DFT results

Calculations on B2 MgAu [Pm-3m, No. 221] with PBEsol yield a bulk modulus of 94 GPa.
With HSE06@PBE, we obtain for the cristobalite-type GeO2 (001) surface [P41212, No. 92] (7.3 Å slab) an electron affinity of 5.62 eV.
Calculations on a sheet of 1T-SnSe2 [P-3m1, No. 164] (5L) with PBE+D3(BJ) yield a cleavage energy of 0.38 J/m².
With revTPSS, we obtain for a neutral Zr vacancy in a sheet of ZrNCl (24-atom cell, from the pure elements) (remark: doubtful: it includes the strain energy of another functional's geometry) a formation energy of 12.18 eV.
Calculations on the Ag2Cd (001) surface [Immm, No. 71] (13.5 Å slab) with PBE yield a density of states within about 0.2 eV of the Fermi level of 0.307 states/eV per atom.
Calculations on the InPbTe2 (110) surface [P4/mmm, No. 123] (12.6 Å slab) with LDA yield a work function of 4.58 eV.
Calculations on Ni2In3 [P-3m1, No. 164] with PBE yield a lattice constant a of 4.434 Å and a lattice constant c of 5.365 Å. Experimentally, it has a = 4.39, c = 5.3 Å (δ', D5_13).
With SevenNet-l3i5 (machine-learned potential), we obtain for the (001) surface of tetragonal WSi2 [I4/mmm] (11.7 Å film) a surface energy of 1.84 J/m².
With EAM (force field), we obtain for PdNi [R-3m, No. 166] a volume of 13.2 Å³ per atom.
With r²SCAN+D3(BJ), we obtain for a sheet of ordered WS0.5SeTe0.5 [Cm, No. 8] (2L) an electron effective mass of 0.43 electron masses.
Calculations on PtPdGe2 [Pmc21] with PET-OMat-S (machine-learned potential) yield a formation energy of -0.46 eV per atom.
Calculations on ordered Li3SbSe1.5S1.5 [P1, No. 1] with LAK (remark: doubtful: it includes the strain energy of another functional's geometry) yield a formation energy of -0.97 eV per atom.
With PBEsol, we obtain for ordered Sc0.5Al0.5BN2 [Pm, No. 6] a volume of 8.8 Å³ per atom.
With r2SCAN, we obtain for ScTaO4 [I41/a] a volume of 11.0 Å³ per atom.
With r2SCAN, we obtain for the ZrO2 (001) surface [Pnma, No. 62] (19.4 Å slab) a calculated smallest direct gap of 4.398 eV. Measurements on bulk ZrO2 (monoclinic, P21/c) find a smallest direct gap of 5.3 eV (electron energy loss spectroscopy).
Calculations on a (100) film of BiAs (approximately 11 Å thick, with P on the outermost As sites) with PBE yield a density of states within about 0.2 eV of the Fermi level of 0.169 states/eV per atom.
Calculations on CdSn2Cl6 [P-31m, No. 162] with PBEsol yield an elastic constant C33 of 44.12 GPa, an elastic constant C44 of 17.19 GPa, a Poisson's ratio (Hill average) of 0.390, a longitudinal speed of sound in a polycrystal of 3.667 km/s, a transverse speed of sound in a polycrystal of 1.556 km/s and an elastic Debye temperature of 173.5 K.
Calculations on the PdTeSe (001) surface [C2/m, No. 12] (11.5 Å slab) with PBE yield a density of states within about 0.2 eV of the Fermi level of 0.521 states/eV per atom.
Calculations on neutral Ge on the Si site (Ge_Si) (next to 4 C) in ordered Ge0.5SiSn0.5C [P3m1, No. 156] (24-atom supercell, elemental reference states) with r2SCAN yield a formation energy of 0.65 eV.
Calculations on Se replacing P (Se_P) (site 1 of 2) in Ga3PAs2 [P3m1, No. 156] (sublattice concentration 1/6) with r2SCAN yield a calculated widest gap near the Fermi level of 0.902 eV and a calculated gap between filled and empty levels of 0.000 eV.
Calculations on Si replacing P (Si_P) (site 2 of 4) in Al6P4AsSb [Cm, No. 8] (sublattice concentration 1/12) with PBEsol yield a lattice constant a of 14.86 Å, a lattice constant b of 3.927 Å, a lattice constant c of 9.522 Å, a mean distance from the doped site to its 4 nearest neighbours of 2.409 Å and a change in volume per atom of 0.450 %.
Calculations on the PtPdSi2 (010) surface [P21/m, No. 11] (7.1 Å slab) with rev-vdW-DF2 (remark: doubtful: it includes the strain energy of another functional's geometry) yield a surface energy of 1.74 J/m².
Calculations on the Sr2FeH6 (111) surface [Fm-3m, No. 225] (4.3 Å slab) with PBE (remark: doubtful) yield an electron affinity of 1.24 eV.
With PBE, we obtain for the fcc Ca (110) surface [Fm-3m, No. 225] (7.8 Å slab) a work function of 2.76 eV. Experiment gives Ca (Fm-3m) a work function of 2.9 eV (approximate).